Calculated properties

When Re₂STe₃ (P-3m1) is calculated with rVV10, the theoretical band gap is 0.00 eV.

We ran HSE06 on RbMoTeO6 (P312) (-1% uniaxial strain along [0001]) and found that its theoretical band gap is 0.00 eV.

When TiCu (Pmmm) (on the lattice of TiIr) is calculated with HISS, the theoretical band gap is 0.00 eV.

When GaAl₄N₂Sb₃ (I-4m2) is calculated with HSE06, the theoretical band gap is 0.00 eV.

When CaZnHf₂O₆ (Imm2) is calculated with DD-PBE0, the theoretical band gap is 5.56 eV.

When YSH (P63/mmc) (on the lattice of YSeH) is calculated with WC, the theoretical band gap is 2.06 eV.

We ran PBEsol on L-Mg₂NF and found that its theoretical band gap is 2.19 eV.

We ran MS1 on MgCdZn₂S₄ (R3m) and found that its theoretical band gap is 2.20 eV.

We ran HSEsol on Zr₃SeS₂H₃Cl₃ (Cm) and found that its theoretical band gap is 2.78 eV.

When diamond (C) (biaxially strained by -1.5% in the (110) plane) is calculated with HSE06, the theoretical band gap is 5.19 eV. Experimentally, unstrained C (diamond, Fd-3m) has a band gap of 5.4 eV (298 K).

When rock-salt NaF (Fm-3m) (biaxially strained by +3% in the (111) plane) is calculated with PBEsol+D3, the theoretical band gap is 5.98 eV. Measurements on unstrained NaF (Fm-3m) find a band gap of 11.5 eV.

When ThCdNAs (R-3m) (uniaxially strained by -1.5% along [11-20]) is calculated with revPBE0+SOC, the theoretical band gap is 1.52 eV.

We ran HSE06 on FePt₄Ni₄ (I4/mmm) and found that its theoretical band gap is 0.00 eV.

We ran DD-RSH-CAM on rhombohedral double perovskite Ba₂BiSbO₆ (biaxially strained by +2% in the (0001) plane) and found that its theoretical band gap is 3.64 eV.

When cubic Hf₃N₄ (uniaxial ε_[110] = +3%, ε_⊥ = 0) is calculated with HSE06, the theoretical band gap is 1.96 eV. Measurements on unstrained Hf3N4 (cubic Th3P4 type, I-43d) find a band gap of 1.8 eV (nearly direct; spectroscopy combined with theory, soft X-ray spectroscopy).

When GaAl₃N₂P₂ (P3m1) is calculated with HISS, the theoretical band gap is 0.54 eV.